First-principles data

monoclinic HfO₈Ti₂V (Cm) / PBEsol+DMFT / maximum dynamically screened moment of a d shell in the paramagnetic state 0.963 μ_B / maximum equal-time d-shell moment 1.560 μ_B
orthorhombic AlGa₂Ru₃ (Cmmm) / r2SCAN+SOC / V/N 13 A^3/atom
Mg2Cd3HgS6 (Cm), neutral S vacancy (next to 2 Cd, 1 Hg and 1 Mg), 36-atom cell, from the pure elements / MACE-MPA-0+D3(BJ) (machine-learned potential) / defect formation energy 2.4 eV
NbTaVW, (110)-oriented film, t ≈ 11 Å, outermost Nb atoms replaced with Hf / HSE06 / computed band-gap energy 0.0 eV
hexagonal La₁₀Sb₃Sn₃ (P6̄2m), neutral La monovacancy (next to 10 La, 3 Sb and 2 Sn), 32-atom simulation cell, with respect to the elemental phases / r2SCAN / defect formation energy 2.3 eV
tetragonal CGaTi₃ (P4/mbm) / PBEsol / E_form -0.7 eV atom⁻¹
Y7PbN8 (P4/mmm), far pair / PBEsol (remark: doubtful) / defect–defect interaction energy (negative if attractive) -0.223 eV
orthorhombic AuBiKRb (Ama2), Sn-on-Bi substitution, substituted fraction x = 1/8 / mBEEF / cell spin magnetic moment 1 μ_B / largest local spin magnetic moment μ_spin 0.243 μ_B
rhombohedral Al₂C₃HfTi₄ (R3m), Si-on-Al substitution (next to 6 Al, 3 Hf and 3 Ti), substituted fraction x = 1/8 / r2SCAN / density of states within about 0.4 eV of the Fermi energy 0.308 states/eV per atom
tetragonal Ag₂MnS₄Sn (I4̄2m), Pb-on-Ag substitution, substituted fraction x = 1/8 / N12 / cell spin magnetic moment 19 μ_B / largest local spin magnetic moment μ_spin 4.052 μ_B
monoclinic Mo₃Na₂O₁₆Te₃ (C2), neutral O monovacancy (site 1 of 8), 24 atoms/cell / r2SCAN+rVV10 / computed width of the largest electronic gap close to EF 1.358 eV / computed gap between the highest occupied and lowest unoccupied levels 1.353 eV; vs lab value: undoped Mo3Na2O16Te3 (C2): band gap 2.95 eV
HgAs2 (P-3m1), (11-20) surface, 5.5 Å film / HSE06 (remark: doubtful: it includes the strain energy of another functional's geometry) / surface energy 0.3 J m-2
(010)-oriented orthorhombic Co₆TaTi₅ surface (Cmmm), 18.8 Å thick layer / r2SCAN+rVV10 (remark: doubtful: it includes the strain energy of another functional's geometry) / surface energy 2.6 J m-2
tetragonal CdNa₂Se₄Si (I4̄) / PBEsol / Debye temperature derived from elastic moduli 144.8 K
calcium metal, (0001)-oriented film, t ≈ 13 Å, outermost Ca atoms replaced with La / r2SCAN / work function Φ 2.9 eV
HfTiNiSi2 (I-4m2), (100) surface, 7.6 Å film / HSE06 / work function Φ 4.1 eV
Au8Zn2Sn (C2/m), (100) surface, 14.1 Å film / HSE06 / computed band-gap energy 0.0 eV
orthorhombic B₄CoFe₂La₂Pt (C222) / r2SCAN / Debye temperature derived from elastic moduli 434.5 K
monoclinic Ag₂HgS₃SnTe (Cm) / SG4 / E_form -0.2 eV atom⁻¹
MgCd4O5 (I4/m) / r2SCAN / unit-cell parameter a 7.335 Å / cell length c 4.640 Å / volumetric mass density 7.370 g cm⁻³ / mean nearest-neighbour distance 2.226 Å / average distance between Cd and its 6 nearest neighbours 2.353 Å
rhombohedral CaLaPTe (R3m) / PBEsol / V/N 29 A^3/atom
tetragonal Fe₃MnSe₄ (P4̄2m), As-on-Se substitution, substituted fraction x = 1/16 / PBEsol / substitutional energy 0.8 eV
monoclinic IRhSe (P2₁/m), 2D sheet, 1-layer / PBEsol+DMFT / maximum dynamically screened moment of a d shell in the paramagnetic state 0.000 μ_B / maximum equal-time d-shell moment 1.159 μ_B
Ba2Mg4GaSn3 (P-4m2) / r2SCAN+SOC / density of states within about 0.4 eV of the Fermi energy 0.333 states/eV per atom